DFT results

| formula | space group | case | method | remark | calculated smallest direct gap [eV] | measured |
|---|---|---|---|---|---|---|
| wurtzite aluminum antimonide | - | - | PBE | - | 0.941 | AlSb (F-43m): smallest direct gap = 2.22 eV (single crystal, 300 K, p-type, electroreflectance) |
| cubic aluminum phosphide | - | biaxially strained by -4.5% in the (001) plane, cell otherwise fixed | HSE06 | - | 4.569 | unstrained AlP (F-43m): smallest direct gap = 3.6 eV (298 K) |
| antifluorite lithium sulfide | Fm$\bar{3}$m, cubic | +2.4% biaxial strain parallel to (111) | GW (G0W0 from PBE) | - | 5.772 | - |
| rhombohedral LaAlO3 | R-3c | - | PBEsol | - | 3.991 | band gap = 5.6 eV (perovskite) |
| antifluorite Na2S | Fm-3m | +2% biaxial strain in the (001) plane | GW (G0W0 from PBE) | - | 4.064 | - |
| potassium bismuth sulfide | R$\bar{3}$m, rhombohedral | fixed TlBiS$_2$ cell | GW (G0W0 from PBEsol) | - | 2.491 | unstrained KBiS2 (alloy, Fm-3m): band gap = 1.23 eV (diffuse reflectance) |
| SnSi3 | P3m1 | +2% biaxial strain in the (0001) plane, other dimensions held | HSE06 | - | 0.516 | - |
| SrGaSiH | P3m1, trigonal | +3.6% biaxial strain parallel to (0001) | PBE | - | 0.525 | - |
| AlBNAs | R3m, rhombohedral | - | PBE0 | - | 2.188 | - |
| zinc-blende BeS | F-43m | at 3 GPa | GW (G0W0 from PBE) | - | 7.272 | - |
| KLaS2 | R-3m | - | TASK | - | 4.213 | - |
| alpha-lithium oxide | - | - | GW (G0W0 from LDA) | - | 8.201 | - |
| InAlP2 | P3m1 | -4.5% biaxial strain in the (0001) plane, other dimensions held | B3LYP | - | 2.993 | Al0.5In0.5P (alloy, F-43m): smallest direct gap = 2.61 eV (film, 6e+17 carriers per cm³, p-type cladding layer in laser structure, photoreflectance) |
| ScYAl$_2$N$_4$ | P4mm, tetragonal | - | MS2 | - | 0.550 | - |
| MgZnSe$_2$ | P3m1, trigonal | - | PBE | - | 1.690 | - |
| rocksalt lithium iodide | - | at a pressure of 2 GPa | PBE0@PBE | - | 6.325 | LiI (Fm-3m) at ambient pressure: band gap = 5.9 eV |
| delafossite CuGaO2 | R-3m | +3.6% uniaxial strain along [0001], other dimensions held | MS2 | - | 1.710 | unstrained CuGaO2 (Pna21): band gap = 1.47 eV (powder, diffuse reflectance absorption edge) |
| copper(I) chloride | F$\bar{4}$3m, cubic | fixed CuBr cell | GW (G0W0 from PBE) | - | 1.328 | unstrained CuCl (F-43m): band gap = 3.4 eV (direct) |
| CsO | Immm | - | WC | - | 1.817 | - |
| MgGeO2 | R-3m | - | TASK | - | 2.623 | - |
| zinc-blende BP | F-43m | +1% uniaxial strain along [111] | GW (G0W0 from PBEsol) | - | 4.148 | BP (F-43m): smallest direct gap = 4.25 eV (film, photo- and electroreflectance) |
| InAl2N3 | I-4m2 | -4.5% biaxial strain in the (001) plane | PBEsol | - | 1.756 | - |
| rocksalt lithium hydride | - | at a pressure of 10 GPa | GW (G0W0 from LDA) | - | 4.396 | - |
| B3 zinc oxide | - | biaxially strained by +2.25% in the (001) plane, cell otherwise fixed | GW (G0W0 from PBE) | - | 1.631 | unstrained ZnO (zinc blende, F-43m): band gap = 3.27 eV |
| B$_3$N$_2$P | I$\bar{4}$m2, tetragonal | +1% biaxial strain parallel to (100) | HSE06@PBE | - | 2.470 | - |
| perovskite KTO | - | at a pressure of 2 GPa | WC | - | 2.766 | KTaO3 (Pm-3m) at ambient pressure: smallest direct gap = 4.35 eV (single crystal, spectroscopic ellipsometry) |
| rocksalt lithium chloride | - | at a pressure of 5 GPa | GW (G0W0 from PBE) | - | 9.755 | LiCl (Fm-3m) at ambient pressure: band gap = 9.5 eV (approximate, exciton absorption not clearly separated, optical absorption) |
| carbon | Fd$\bar{3}$m, cubic | -0.8% biaxial strain parallel to (001) | PBE0@PBE | - | 7.582 | unstrained C (diamond, Fd-3m): smallest direct gap = 7.5 eV (approximate) |
| antifluorite rubidium sulfide | Fm$\bar{3}$m, cubic | +1.5% axial strain in the [001] direction | PBEsol | - | 2.435 | - |
| rorisite (CaFCl) | P4/nmm, tetragonal | at a pressure of 6 GPa | GW (G0W0 from PBEsol) | - | 8.589 | - |
| antiperovskite Sr$_3$NSb | - | +2.4% biaxial strain parallel to (111) | LDA | doubtful: the gap is so narrow that the bands may be crossed or inverted | 0.073 | Sr3NSb (Pm-3m): optical gap = 1.15 eV (at an unstated temperature, by diffuse reflectance, on a powder) |
| BaHgO$_2$ | R$\bar{3}$m, rhombohedral | -1.5% biaxial strain parallel to (0001) | PW91 | - | 2.828 | - |